DFT results

## HfTa5Mo6 (space group Immm)
r2SCAN results
length of lattice vector a: 4.565 Å
unit-cell edge length b: 6.461 Å
unit cell dimension c: 13.71 Å
crystal density: 13.62 g/cm3
mean nearest-neighbor separation: 2.776 Å
minimum interatomic distance: 2.767 Å

## Ga7AlSb8 (space group Pmm2)
r2SCAN results
length of lattice vector a: 4.345 Å
unit-cell edge length b: 8.691 Å
unit cell dimension c: 12.25 Å

## AgNi2AsO6 (space group R3)
HSE06 results
length of lattice vector a: 4.909 Å
unit cell dimension c: 15.03 Å

## FeCo5Al4 (space group P4/mmm)
PBEsol results
length of lattice vector a: 2.823 Å
unit cell dimension c: 14.09 Å
crystal density: 6.777 g/cm3
mean nearest-neighbor separation: 2.436 Å
minimum interatomic distance: 2.410 Å

## Na2TiF6 (space group P-31m)
HSE06 results
length of lattice vector a: 5.401 Å
unit cell dimension c: 4.656 Å
crystal density: 2.934 g/cm3
mean nearest-neighbor separation: 1.973 Å
average distance from Na to its 6 nearest neighbors: 2.314 Å
lab value: Na2TiF6 (hexagonal, P-3m1): density = 2.78 g/cm³

## Cd8SSe7 (space group P3m1)
r2SCAN results
length of lattice vector a: 4.318 Å
unit cell dimension c: 28.16 Å

## Na5CuO2S (space group P4/mmm)
r2SCAN results
length of lattice vector a: 4.511 Å
unit cell dimension c: 8.107 Å
lab value: a = 4.55, c = 8.192 Å (diffraction)

## Ba3ScTa2O9 (space group P-3m1)
r2SCAN results
length of lattice vector a: 5.814 Å
unit cell dimension c: 7.123 Å

## hexagonal close-packed silver
PBEsol results
length of lattice vector a: 2.865 Å
unit cell dimension c: 4.704 Å
lab value: a = 2.93, c = 4.79 Å (diffraction)

## WAs2 (tungsten diarsenide) (space group C2/m), germanium incorporated on the arsenic sublattice (Ge_As) (6-fold site), 1 in 24
r2SCAN results
length of lattice vector a: 9.080 Å
unit-cell edge length b: 3.344 Å
unit cell dimension c: 7.710 Å
average of the 6 shortest interatomic distances from the doping site: 2.613 Å
change in cell volume per atom: -0.161 %

## Ca2PtNi3 (space group R-3m)
r2SCAN results
length of lattice vector a: 5.074 Å
unit cell dimension c: 12.85 Å

## SrLuCuSe3 (space group Cmcm), Y substituting for Lu, 1 in 6
HSE06 results
length of lattice vector a: 4.067 Å
unit-cell edge length b: 13.55 Å
unit cell dimension c: 10.50 Å
average of the 6 shortest interatomic distances from the doping site: 2.859 Å
change in cell volume per atom: 0.449 %